rhombohedral Nb2W2Mo3 (space group R3m, No. 160) (at 10 gigapascals) was studied in PBEsol, where its volume strain εV equals -3.837 %.

MgBe2Zn3Se6 (space group P31m) was studied in PET-OMat-S+D3(BJ) (machine-learned potential), where its ΔEf equals -0.77 eV atom⁻¹.

Within PBEsol, a 2D sheet of ordered MoS1.5Se0.5 (under an in-plane biaxial strain of +0.5%) (remark: doubtful) is found to have an ionisation energy of 6.00 eV.

Experiment gives MgZnO2 (alloy, P63mc) a band gap of 4.5 eV (film). MgZnO2 (space group P3m1) (+2.4% biaxial strain in the (0001) plane) was studied in GW (G₀W₀@PBE), where its calculated band gap Eg equals 3.28 eV.

Within r²SCAN, cubic TiNbRu2 (space group Fm-3m, No. 225) (at 10 gigapascals) (remark: doubtful) is found to have a DOS within ~0.2 eV of EF of 0.723 states/eV per atom.

trigonal GeTiO4 (space group P-3m1, No. 164) (uniaxial [11-20] strain of +2.25%, laterally clamped) was studied in PBEsol, where its E_strained − E_unstrained equals 4.528 meV/atom and its σ (uniaxial, tension positive) equals 2.956 GPa.

Within PBE, orthorhombic ordered Sc0.5In0.25Al0.25N (space group Cmmm, No. 65) (-2% strain applied along the [100] axis) is found to have a harmonic average of the effective mass of holes over crystal directions of 0.302 m_e, an E_strained − E_unstrained of 5.231 meV/atom and a σ (uniaxial, tension positive) of -7.449 GPa.

Ga2AlBN4 (space group Pm) was studied in r²SCAN, where its ρ equals 5.011 g cm⁻³, its average nearest-neighbor distance equals 1.747 Å, its length of lattice vector a equals 4.270 Å, its cell length b equals 3.001 Å, its unit cell dimension c equals 6.033 Å and its conventional-cell β equals 90.08 degrees.

Within rSCAN, tetragonal MgCd2Se3 (space group I-4m2, No. 119) (remark: doubtful: it includes the strain energy of another functional's geometry) is found to have a ΔEf of -0.98 eV atom⁻¹.

tetragonal VTaO4 (space group P-4m2, No. 115) was studied in PBE, where its average volume per atom equals 10.2 Å^3/atom.

In the lab, unstrained LiTaO3 (R3c) shows a volume of 10.56 Å³/atom (diffraction). paraelectric lithium metatantalate ((0001)-plane biaxial strain: +3%) was studied in r²SCAN, where its average volume per atom equals 11.1 Å^3/atom.

trigonal C5Si (space group P3m1, No. 156) (under biaxial strain of +1.5% in the (0001) plane, other dimensions fixed) was studied in Tersoff (force field) (remark: doubtful: it relaxed to a cell whose proportions differ from the given one's by over 8%), where its E_strained − E_unstrained equals 59.85 meV/atom and its mean in-plane normal stress in the tension-positive convention equals 53.39 GPa.

Within PBEsol, ZrLi (space group Pm-3m) is found to have a B0 of 61 GPa.

orthorhombic Ag3Sb (space group Pmm2, No. 25) was studied in r²SCAN, where its maximum distance from Sb to its first-shell neighbors equals 3.189 Å.

Within PET-OMAD-S+D3(BJ) (machine-learned potential), rhombohedral ZrSn3S8 (space group R-3m, No. 166) ((0001)-plane biaxial strain: +3%) is found to have an average volume per atom of 22.8 Å^3/atom.

trigonal Hf2CrN3 (space group P-3m1, No. 164) was studied in PBE, where its average volume per atom equals 10.8 Å^3/atom.